Compound	Symmetry	System	Functional	Remark	Average electron effective mass [m0]	expt.
cubic Mg2ZrTiO6	Fm-3m	-	DFT (PBEsol)	-	0.28	-
monoclinic GeHf2O6	C2	-	DFT (PBEsol)	-	0.63	-
YScAlN3	Imm2	at 12 GPa	SCAN	doubtful	0.30	-
Ga3AlO6	Cm	-	WC	-	0.26	-
Ga3Al2N5	R3m	-0.75% biaxial strain in the (0001) plane	r2SCAN+rVV10	-	0.23	-
cubic perovskite GeTiO3	-	-	DFT (PBEsol)	doubtful	0.27	-
rhombohedral ScLuO3	R-3c	-	r2SCAN meta-GGA	-	0.70	-
trigonal Al2AsSb	P3m1	-	PW91	-	0.11	-
orthorhombic Al3GaSb2As2	Cmm2	+1.2% equibiaxial strain in (001)	DFT (PBE)	doubtful	0.13	-
Zn3InGaO6	R3m	-	DFT (PBEsol)	-	0.18	Zn3InGaO6 (R-3m): electron mass 0.2 m_e (Seebeck coefficient against carrier density)
rhombohedral ZnSnO3 (zinc metastannate)	R32	-	DFT (PBEsol)	-	0.18	-
BN	P63/mmc	-1% biaxial strain in the (0001) plane	non-SCC DFTB+LJ (tight binding)	-	0.58	-
tetragonal SnZr2GeO8	P-4m2	-	DFT (PBEsol)	-	0.29	-
GeSi2O6	C222	-	mBJ	-	0.64	-
orthorhombic BrF3 (bromine trifluoride)	Cmc2_1	+1% axial strain in the [001] direction	PBEsol+D3	-	1.55	-
Cu2InGaO4	Pmma	+1.5% uniaxial strain along [001]	DFT (PBE)	-	0.45	-
tetragonal CdSn2ZnO4	P4mm	-	r2SCAN meta-GGA	-	0.38	-
monoclinic Li2AsPS6	Cm	(100) plane strained biaxially by +3%, remaining dimensions unchanged	r2SCAN meta-GGA	-	2.26	-
tetragonal Ag2SnBr4Cl2	I4/mmm	-	DFT (PBEsol)	-	0.26	-
cubic K2CuBiBr6	Fm-3m	at the lattice parameters of K2CuBiI6	DFT (PBEsol)	-	0.28	-
monoclinic Ge5Si7	Cm	-	RPBE	doubtful	0.30	-
Ge2TeSe	-	2D form, uniaxial Δa/a_0 = +1%, with a the shortest lattice vector	RPBE	-	0.12	-
rhombohedral Ge7Si3	R3m	at 0.5 GPa	DFT-LDA	-	0.26	-
triclinic SnSeS	P1	-0.5% equibiaxial strain in (001)	PBE+D3(BJ)	doubtful	0.33	-